DFT results

* monoclinic PdCuTe4 (P2/m): HSE12s density of states N(E) averaged over approximately E_F ± 0.4 eV 0.453 states/eV per atom
* orthorhombic La4Ga3Sn (Pmm2), Vac_Ga⁰ center (site 1 of 3), calculated in a cell of 32 atoms: PBEsol density of states N(E) averaged over approximately E_F ± 0.4 eV 1.059 states/eV per atom
* rhombohedral ordered Pb2BiI0.25Br0.75 (R-3m): r²SCAN density of states N(E) averaged over approximately E_F ± 0.4 eV 0.057 states/eV per atom, E_mix (ref. Pb2BiI and Pb2BiBr, both R-3m) 4.056 meV per atom
* Fe3Pt2Ni7 (P4/mmm): PBEsol density of states N(E) averaged over approximately E_F ± 0.4 eV 0.915 states/eV per atom, spin polarization P close to the Fermi level -54.95 %, maximum spin magnetic moment on a single atom 3.010 Bohr magnetons
* tetragonal NiCr2S4 (I41/amd): r2SCAN-L (remark: doubtful) density of states N(E) averaged over approximately E_F ± 0.4 eV 0.479 states/eV per atom, spin polarization P close to the Fermi level 70.52 %, maximum spin magnetic moment on a single atom 2.666 Bohr magnetons [experiment: NiCr2S4 (C2/m): ordered moment = 1.57 μB (for Cr, 1.8 K, powder neutron diffraction)]
* CdPtRh2O6 (Cmmm), S substituting for O (2-fold site), 1 in 24: WC density of states N(E) averaged over approximately E_F ± 0.4 eV 0.605 states/eV per atom
* trigonal Au5Cu3Sn8 (P-3m1): HSE06 density of states N(E) averaged over approximately E_F ± 0.4 eV 0.300 states/eV per atom
* YAg6Al4 (P-6m2), Pb substituting for Ag (4-fold site), 1 in 18: HSE06 density of states N(E) averaged over approximately E_F ± 0.4 eV 0.236 states/eV per atom
* trigonal YCr2O6 (P-31m), Mn_Cr center, on 1 of 6 sublattice sites: r²SCAN density of states N(E) averaged over approximately E_F ± 0.4 eV 0.387 states/eV per atom, spin polarization P close to the Fermi level 100 %, net spin magnetisation per cell 10 Bohr magnetons, maximum spin magnetic moment on a single atom 2.576 Bohr magnetons
* cubic TiNbCo6 (Fm-3m), Hf_Ti center, on 1 of 4 sublattice sites: LDA density of states N(E) averaged over approximately E_F ± 0.4 eV 1.300 states/eV per atom
* BaZnCdGa2 (C2): r2SCAN+D4 density of states N(E) averaged over approximately E_F ± 0.4 eV 0.422 states/eV per atom
* tetragonal SmNi3Ge3 (I4/mmm): r²SCAN density of states N(E) averaged over approximately E_F ± 0.4 eV 0.829 states/eV per atom, spin polarization P close to the Fermi level 43.62 %, maximum spin magnetic moment on a single atom 5.491 Bohr magnetons
* cubic DyCu4In (F-43m), Zn_In center, on 1 of 4 sublattice sites: r²SCAN density of states N(E) averaged over approximately E_F ± 0.4 eV 0.637 states/eV per atom, spin polarization P close to the Fermi level -53.29 %, net spin magnetisation per cell 20.02 Bohr magnetons, maximum spin magnetic moment on a single atom 4.913 Bohr magnetons
* Si8Ge5Sn3 (Cm), Ga substituting for Si (site 7 of 8), 1 in 16: HSE06 density of states N(E) averaged over approximately E_F ± 0.4 eV 0.069 states/eV per atom
* rhombohedral Ba2Pt6BSb (R-3m), Vac_Ba⁰ center, calculated in a cell of 30 atoms: r2SCAN+SOC density of states N(E) averaged over approximately E_F ± 0.4 eV 0.442 states/eV per atom
* hexagonal Zr5Pb3Te (P63/mcm): rev-vdW-DF2 density of states N(E) averaged over approximately E_F ± 0.4 eV 0.533 states/eV per atom
* tetragonal Nb2Au (I4/mcm): r²SCAN density of states N(E) averaged over approximately E_F ± 0.4 eV 0.953 states/eV per atom
* monoclinic Ti2ZnO (P21/m), Ti_i⁰ center, calculated in a cell of 32 atoms: r2SCAN+D3(BJ)-ATM density of states N(E) averaged over approximately E_F ± 0.4 eV 0.584 states/eV per atom
* tetragonal FeCo2Ga (P4/mmm), Co_Fe⁰ center, calculated in a cell of 32 atoms: mBEEF density of states N(E) averaged over approximately E_F ± 0.4 eV 0.456 states/eV per atom, spin polarization P close to the Fermi level -14.39 %, net spin magnetisation per cell 41.32 Bohr magnetons, maximum spin magnetic moment on a single atom 2.908 Bohr magnetons
* RuSn2 (I4/mcm), Os substituting for Ru, 12.5% Os: PBEsol density of states N(E) averaged over approximately E_F ± 0.4 eV 0.670 states/eV per atom
* tetragonal La2Pt4Al3Sn (P-4m2), Zn_Al center (4-fold site), 6.67% Zn-doped: HSE06 density of states N(E) averaged over approximately E_F ± 0.4 eV 0.469 states/eV per atom
* ZrNi6Si4 (P-6m2): MGGAC (remark: doubtful: the average over energy may be far from the value at the Fermi level itself, and can even change the other way) density of states N(E) averaged over approximately E_F ± 0.4 eV 0.482 states/eV per atom
* hexagonal Ta4Cr3 (P6/mmm): PBEsol density of states N(E) averaged over approximately E_F ± 0.4 eV 0.848 states/eV per atom
* tetragonal Mn2PtGe (P4/mmm): r²SCAN density of states N(E) averaged over approximately E_F ± 0.4 eV 0.525 states/eV per atom, spin polarization P close to the Fermi level 0.12 %, maximum spin magnetic moment on a single atom 4.005 Bohr magnetons
* Ba2CaAu (R3m): vdW-DF-C09 density of states N(E) averaged over approximately E_F ± 0.4 eV 0.885 states/eV per atom
* cubic TaPdCu4 (F-43m), Pd_Ta⁰ center, calculated in a cell of 24 atoms: MS0 density of states N(E) averaged over approximately E_F ± 0.4 eV 0.455 states/eV per atom
* tetragonal Ru2PtGa4 (I4/mmm), Ru_Ga⁰ center, calculated in a cell of 28 atoms: r2SCAN+SOC density of states N(E) averaged over approximately E_F ± 0.4 eV 0.488 states/eV per atom
* tetragonal V5W4 (I4/mmm), Mn_V center (8-fold site), on 1 of 15 sublattice sites: HSE06 density of states N(E) averaged over approximately E_F ± 0.4 eV 0.770 states/eV per atom
* tetragonal Ag4AuSnSb2 (P-4m2): PBEsol density of states N(E) averaged over approximately E_F ± 0.4 eV 0.340 states/eV per atom
* monoclinic Ru3PtPd2Si3 (Pm): r2SCAN+SOC density of states N(E) averaged over approximately E_F ± 0.4 eV 0.642 states/eV per atom
* orthorhombic Lu2Rh5B4 (Fmmm): MS-PBEl density of states N(E) averaged over approximately E_F ± 0.4 eV 0.291 states/eV per atom
* orthorhombic RuPdGaAl (Pmmm): HSE06 density of states N(E) averaged over approximately E_F ± 0.4 eV 0.199 states/eV per atom